MoW2Te6, 2D sheet by WC => calculated band gap 1.2 eV
Cr2Te3(11-20) slab (#148), t_film = 10.2 Å by PBEsol => calculated band gap 0.0 eV
PdHfO3(11-20) slab (#148), t_film = 8.2 Å by r²SCAN (remark: doubtful: the cells may differ in a second way, such as a distortion that only some of them made, so their differences needn't come from the stated change) => calculated band gap 0.8 eV
La3Sc (P63/mmc), (0001) surface, 8.5 Å film by LDA => calculated band gap 0.0 eV
Fe3Co2Ni(0 1 0) slab (#65), t_film = 11.7 Å by r2SCAN+rVV10 => calculated band gap 0.0 eV
Ti2CN(0 1 0) slab (#59), t_film = 6.4 Å by r²SCAN => calculated band gap 0.0 eV
NaCl(1 1 0) slab, t_film = 16.1 Å by MS2 => calculated band gap 4.9 eV; vs experimental value: bulk NaCl (Fm-3m): band gap 8.75 eV
NbN, (11-20) film, about 7 Å thick, with V for the outermost Nb by PBEsol => calculated band gap 0.0 eV
InAlPAs(11-20) slab (#160), t_film = 6.1 Å by HSE06 => calculated band gap 1.0 eV
Ga2AlAs3 (#36) by HSE06@PBE => calculated band gap 1.6 eV
CoFe(0 0 1) slab (#13), t_film = 3.4 Å by PBEsol => calculated band gap 0.0 eV; vs experimental value: bulk CoFe (phase not stated): band gap 0 eV (metallic, no gap)
CrP, (001) thin film, film thickness ~9 Å by PBE (remark: doubtful) => calculated band gap 0.0 eV
Sr2CuO3(1 0 0) slab (#71), t_film = 5.3 Å by PBEsol => calculated band gap 0.0 eV; vs experimental value: bulk Sr2CuO3 (single-chain cuprate, Immm): band gap 1.5 eV
trigonal Te (P3221) by HSE06 => calculated band gap 0.8 eV; vs experimental value: band gap 0.33 eV
CaMg2Bi2(0001) slab (#164), t_film = 15.2 Å by r²SCAN => calculated band gap 1.2 eV
Ni3Si(1 1 1) slab (#221), t_film = 4.0 Å by PBE => calculated band gap 0.0 eV; vs experimental value: bulk Ni3Si (Pm-3m): band gap 0 eV (metallic, no gap)
ZnO(10-10) slab, t_film = 5.7 Å by HSE06@PBE => calculated band gap 2.9 eV; vs experimental value: bulk ZnO (P63mc): band gap 3.4 eV
RuCuAl2(1 1 0) slab (#67), t_film = 8.7 Å by PBE => calculated band gap 0.0 eV
BiSbS3 (#8) by HSE06 => calculated band gap 1.2 eV
NiAl(11-20) slab (#166), t_film = 8.2 Å by r²SCAN => calculated band gap 0.0 eV; vs experimental value: bulk NiAl (CsCl structure, Pm-3m): band gap 0 eV (metallic, no gap)
PbCd4Se5 (Imm2) by HSE06@PBE => calculated band gap 1.7 eV
theta-Al2O3(0 0 1) slab (#12), t_film = 10.9 Å by HSE06 => calculated band gap 4.5 eV; vs experimental value: bulk Al2O3 (θ, C2/m): band gap 7.4 eV
GeSb2Se4 (R3m), sheet, 1 layer by rev-vdW-DF2 (remark: doubtful: the gap is so narrow that the bands may be crossed or inverted) => calculated band gap 0.1 eV
ordered Na0.75Li0.25I (#221) by HSE06@PBE => calculated band gap 4.6 eV